DFT results

formula, space group, case, experimental value, theory, remark, result
MgCd2Se3, Imm2, -, -, r²SCAN, -, computed Eg 1.69 eV
Li3In2, R-3m, -, -, "r2SCAN, intrinsic part, bands filled at 300 K", -, "σSH (r2SCAN, spin ∥ spin current) 75 ħ/e S/cm; spin Hall conductivity (r2SCAN) 134 ħ/e S/cm"
Hf3CS3, P2_1/m, -, -, r2SCAN+rVV10, -, plasma energy along the a direction 1.18 eV; b-axis plasma frequency 3.80 eV; ωp (E ∥ c) 1.38 eV; intraband plasma frequency maximised over crystal directions 3.80 eV
Ti3MgN4, Pm-3m, -, -, r²SCAN, -, formation energy -1.76 eV/atom
SbAsS3, Pnma, -, "SbAsS3 (getchellite, P21/c): density = 3.92 g/cm³ (measured specific gravity)", HSE06+D3, -, computed smallest valence-to-conduction band separation at the same k-point 1.84 eV; density ρ 4.40 g/cm3; decomposition energy (negative if stable) 36 meV atom⁻¹
GaZnAgS3, C222, "temperature: 300, carriers: holes, doping: 19", -, r²SCAN, -, "AMSET p-type PF_best/PF_worst at 300 K and the optimal doping for the best axis 1.3; dimensionless figure of merit at 300 K, optimized over hole concentration, for an assumed phonon thermal conductivity 0.16; deformation potential E_def of the valence band 2.0 eV; ε∞ (AMSET input) 6.1; static relative permittivity supplied to AMSET 9.1; effective polar optical phonon energy 39 meV"
CsNdO2, P63/mmc, -, -, HSE, 4f levels left out, computed Eg 4.25 eV
α-V2Zn2O7, C2/c, -, V2Zn2O7 (C2/m): volume = 12.71 Å³/atom (diffraction), r²SCAN, -, V/N 13.2 A^3/atom
MgPbLi2O4, I-4m2, -, -, r²SCAN, -, high-frequency dielectric constant ε∞ (r2SCAN) 4.48
ordered Al2CSe0.5S0.5, I-4, "gap: HSE06, wavelength: 193, period: 100, width: 30, height: 150", -, an index that was given by hand, with an index that was given by hand, extinction ratio of the wire grid at 193 nm 27.1 dB; WGP transmittance at 193 nm 28 %; n_film(193 nm) 2.13; extinction coefficient k of the film at 193 nm 1.88
OsNbB, Pbam, -, -, r²SCAN, -, V/N 12.3 A^3/atom
CdAg2SiTe4, I-42m, -, -, HSE06+D3, -, V/N 29.9 A^3/atom
Sr2Zn3P2O14Te2, P2_1/c, (102) slab, -, r²SCAN, perhaps lowered by a distortion, surface formation energy 0.85 J/m²
Cd3Te2S, P3m1, -, -, HSE, -, computed Eg 0.98 eV
Nd2O2Te, I4/mmm, -, -, HSE, 4f levels left out, computed Eg 2.25 eV
Ga2MgGeN4, I-42m, -, -, HSE, -, formation energy -0.57 eV/atom